DFT results

CsKV2N4 [F-43m]
functional: SevenNet-0 (machine-learned potential)
V/N: 18 Å³ per atom

wurtzite cadmium telluride
functional: HSE12
V/N: 35 Å³ per atom
observed: CdTe (F-43m): volume = 34.01 Å³/atom (diffraction)

NiAs-type AlP [P63/mmc]
functional: DFT-PBEsol
V/N: 16 Å³ per atom

Sr-Mg-Co-Ga compound SrMgCoGa$_{2}$ [P4/mmm, tetragonal]
functional: DFT-PBEsol
V/N: 20 Å³ per atom

Hg$_{2}$Zn$_{3}$MgTeSSe$_{4}$ [Cm, monoclinic], 2 + 2 superlattice
functional: DFT-r2SCAN
V/N: 26 Å³ per atom

chromium germanide Cr$_{3}$Ge [P6$_{3}$/mmc, hexagonal]
functional: DFT-PBEsol
V/N: 12 Å³ per atom

lithium thallium chloride LiTlCl$_{4}$ [C2/m, monoclinic]
functional: HSE06+D3(BJ)
V/N: 23 Å³ per atom

platinum boride Pt$_{2}$B [P4/mmm, tetragonal]
functional: DFT-r2SCAN
V/N: 13 Å³ per atom

La-Ce-Pt compound LaCePt$_{8}$ [P4/mmm, tetragonal], 1 + 1 superlattice
functional: LDA+SOC
V/N: 18 Å³ per atom

Sc-Hf-In compound Sc$_{2}$HfIn [P4/mmm, tetragonal]
functional: DFT-HSE06
V/N: 23 Å³ per atom

B33 PtZr
functional: DFT-PBEsol
V/N: 19 Å³ per atom
observed: PtZr (Pm-3m): volume = 18.13 Å³/atom (diffraction)

Mn2FeGe [F-43m]
functional: DFT-PBEsol
remark: doubtful
V/N: 11 Å³ per atom

Na2SrCaSb2 [P-4m2], 3 + 3 superlattice
functional: DFT-r2SCAN
V/N: 35 Å³ per atom

strontium magnesium antimonide SrMgSb [I4/mmm, tetragonal]
functional: SOGGA
V/N: 29 Å³ per atom

Al$_{2}$AsP [P$\bar{6}$m2, hexagonal], 3 + 3 superlattice
functional: LAK
V/N: 17 Å³ per atom

Ir-Ga-Sn-Pb compound Ir$_{4}$GaSn$_{2}$Pb [P$\bar{6}$m2, hexagonal], 1 + 1 superlattice
functional: PET-OMat-S (machine-learned potential)
V/N: 20 Å³ per atom

ZnMg$_{3}$Se$_{2}$S$_{2}$ [Cmm2, orthorhombic], 1 + 1 superlattice
functional: vdW-DF2
V/N: 25 Å³ per atom

nickel aluminum boride Ni$_{2}$AlB$_{2}$ [Cmmm, orthorhombic]
functional: DFT-PBEsol
V/N: 9 Å³ per atom

iridium tin selenide IrSnSe [P2$_{1}$/c, monoclinic]
functional: DFT-HSE06
V/N: 20 Å³ per atom

AlTe [P63/mmc]
functional: PET-OMat-S (machine-learned potential)
V/N: 25 Å³ per atom

W-Fe compound WFe$_{3}$ [Cmcm, orthorhombic]
functional: DFT-PBEsol
V/N: 12 Å³ per atom

PbSiGe$_{6}$C$_{2}$ [Pmm2, orthorhombic], 2 + 2 superlattice
functional: SevenNet-l3i5 (machine-learned potential)
V/N: 19 Å³ per atom

SnPb3SeSTe2 [Pm], (2+2) SL
functional: DFT-PBEsol
V/N: 30 Å³ per atom

ZrTaSTe3 [P3m1]
functional: r²SCAN+D3(BJ)
V/N: 27 Å³ per atom

Ce-Gd-Ni-Zn compound CeGdNiZn$_{3}$ [Pmm2, orthorhombic], 1 + 1 superlattice
functional: PET-OMat-S (machine-learned potential)
V/N: 20 Å³ per atom

6R-tantalum disulfide [R3m, rhombohedral]
functional: HSE06+D3(BJ)
V/N: 18 Å³ per atom
observed: TaS2 (Fmm2): volume = 35.06 Å³/atom (diffraction)

RuCoCuAl [P4mm]
functional: DFT-PBEsol
V/N: 12 Å³ per atom

Sc-Hf-Tl-In compound Sc$_{4}$Hf$_{2}$TlIn [P4/mmm, tetragonal], 1 + 1 superlattice
functional: PET-OMat-S (machine-learned potential)
V/N: 23 Å³ per atom

Ti2Cu5Ni5 [Pmma], 2 + 2 superlattice
functional: DFT-HSE06
V/N: 12 Å³ per atom

NbSeSH [P3m1, trigonal], 3 + 3 superlattice
functional: rVV10
V/N: 16 Å³ per atom

Ba-Ni-Pd-Ga compound BaNiPdGa [P2/m, monoclinic], 1 + 1 superlattice
functional: DFT-r2SCAN
V/N: 22 Å³ per atom

CrB-type YGe [Cmcm]
functional: DFT-PBEsol
V/N: 22 Å³ per atom